Within GGA-PBEsol, 1T-lithium titanium disulfide (+1.6% biaxial strain in the (11-20) plane, other dimensions held) is found to have a density of electronic states g(E) within roughly 0.2 eV on either side of the Fermi level of 0.504 states/eV per atom, a mean carrier speed at the Fermi energy of 3.775 10⁵ m/s, an intraband plasma frequency ωp (isotropic average) of 3.790 eV, a ρ0λ averaged over transport directions of 14.62 10⁻¹⁶ Ω m², an energy relative to the unstrained structure of 4.127 meV atom⁻¹ and an average in-plane normal stress (+ tensile, − compressive) of 2.568 GPa.
Within TASK, 2H-NbLiS2 [P63/mmc] (at 3 GPa) is found to have a calculated direct gap Eg,dir of 1.853 eV.
Within HSE, ordered Si0.5Sn0.5 [P-6m2] (+2.25% biaxial strain in the (0001) plane) (remark: doubtful: the step to a band edge, which was taken from another method's bands, may not hold here) is found to have a calculated band gap of 0.34 eV.
Within r²SCAN, Ti2RuCu [P4/mmm] is found to have a stiffness matrix element C13 of 138.1 GPa, a stiffness matrix element C33 of 224.6 GPa, a stiffness matrix element C44 of 70.49 GPa, a Voigt-Reuss-Hill Poisson ratio ν_VRH of 0.328, a polycrystalline longitudinal sound velocity of 6.016 km s⁻¹ and a transverse sound velocity vt of the polycrystalline aggregate of 3.043 km s⁻¹.
Within GW (G₀W₀@PBE), CsCl-type potassium bromide is found to have a calculated band gap of 6.39 eV. Experiment gives KBr (rock-salt, Fm-3m) a band gap of 7.5 eV (approximate).
Within GGA-PBEsol, MgCNi3 [Pm-3m] is found to have a lattice parameter along the a axis of 3.774 angstrom, a theoretical density of 6.563 g/cm3 and an average distance from each atom to its closest neighbor of 2.043 angstrom. Measurements on it find a = 3.811 Å (cubic antiperovskite).
Within GGA-PBEsol, loellingite iron diarsenide (-1.5% uniaxial strain along [100]) is found to have an energy relative to the unstrained structure of 2.966 meV atom⁻¹ and a uniaxial stress (+ tensile, − compressive) of -4.260 GPa.
Within GGA-PBEsol, alpha-zirconium [P63/mmc] (remark: without LO-TO splitting) is found to have a maximum zone-center phonon frequency (no LO-TO splitting) of 162 1/cm.
Within GGA-PBEsol, CaCu5-type Cu5La is found to have a c-axis resistivity–mean free path product of 6.679 10⁻¹⁶ Ω m².
zinc-blende GaAs [F-43m] (+3% biaxial strain in the (111) plane) was studied in GGA-PBEsol (remark: without LO-TO splitting), where its maximum zone-center phonon frequency (no LO-TO splitting) equals 261 1/cm. Measurements on unstrained GaAs (F-43m) find a highest zone-centre phonon of 269 cm⁻¹ (far-infrared ellipsometry).
Within GGA-PBEsol, B2 ScRu [Pm-3m] is found to have a bulk modulus B of 156 GPa.
AlCo2Nb [P4/mmm] was studied in GGA-PBE, where its cell volume per atom equals 12.9 Å^3/atom.
Al4CuPt [I422] was studied in EAM (force field), where its cell volume per atom equals 16.2 Å^3/atom.
Within PW91, calcite CaCO3 [R-3c] is found to have a hole effective mass mh* harmonically averaged over directions of 2.573 m_e.
Pb2PdLa [P4/mmm] was studied in GGA-PBEsol, where its density of electronic states g(E) within roughly 0.4 eV on either side of the Fermi level equals 0.609 states/eV per atom, its G_VRH equals 26.46 GPa, its Young's modulus (Voigt–Reuss–Hill average) equals 70.80 GPa, its frequency of the highest optical mode at Γ in the computed cell equals 149.9 1/cm, its Voigt-Reuss-Hill Poisson ratio ν_VRH equals 0.338 and its polycrystalline longitudinal sound velocity equals 3.147 km s⁻¹.
Within r²SCAN, HgNa2O2 [I4/mmm] is found to have a calculated direct gap Eg,dir of 2.146 eV.